{"compound": "NbSiC₂", "space_group": "No. 156", "method": "GGA-PBEsol", "calculated E_gap [eV]": 0.0}
{"compound": "GeSb₂SeTe₃", "system": "atomically thin sheet, both in-plane lattice constants changed by -1.2%", "method": "HSE", "remark": "doubtful: the step to a band edge, which was taken from another method's bands, may not hold here", "calculated E_gap [eV]": 0.7}
{"compound": "TiWTa₄C₆", "space_group": "No. 12", "system": "+2.4% biaxial (100) strain at constant perpendicular cell length", "method": "GGA-PBE", "calculated E_gap [eV]": 0.0}
{"compound": "SnSi₅Ge₆", "space_group": "No. 156", "system": "(0001)-plane biaxial strain: +1.5%", "method": "GGA-PBE", "calculated E_gap [eV]": 0.0}
{"compound": "ZnCdCaS₃", "space_group": "No. 156", "system": "(0001)-plane biaxial strain: +2%", "method": "vdW-DF-C09", "calculated E_gap [eV]": 1.6}
{"compound": "Cu₂CsBr₃", "space_group": "No. 63", "system": "(001)-plane biaxial strain: -3.6%", "method": "revPBE", "calculated E_gap [eV]": 1.7, "experiment": "unstrained Cu2CsBr3 (Cmcm): optical gap 3.89 eV (powder, photoluminescence excitation peak at room temperature)"}
{"compound": "ZrHfPb₂O₆", "space_group": "No. 160", "method": "HSE06@PBE", "remark": "doubtful: the step to a band edge, which was taken from another method's bands, may not hold here", "calculated E_gap [eV]": 4.5}
{"compound": "h-BN", "space_group": "P63/mmc", "system": "+1% biaxial strain in the (0001) plane", "method": "GLLB-SC", "calculated E_gap [eV]": 6.3, "experiment": "unstrained BN (hexagonal, P63/mmc): band gap 6.4 eV (approximate)"}
{"compound": "SnTiBa₂O₆", "space_group": "No. 38", "method": "LDA+U", "calculated E_gap [eV]": 1.9}
{"compound": "Pt5Ni3Ge2Si6", "space_group": "Pm", "system": "+0.75% uniaxial strain along [100]", "method": "GGA-PBE", "calculated E_gap [eV]": 0.0}
{"compound": "SnGeSi₂O₈", "space_group": "No. 156", "method": "GGA-PBEsol", "calculated E_gap [eV]": 3.1}
{"compound": "Ru₃NbO₈", "space_group": "No. 65", "system": "+2% biaxial (100) strain at constant perpendicular cell length", "method": "GGA-PBE", "calculated E_gap [eV]": 0.0}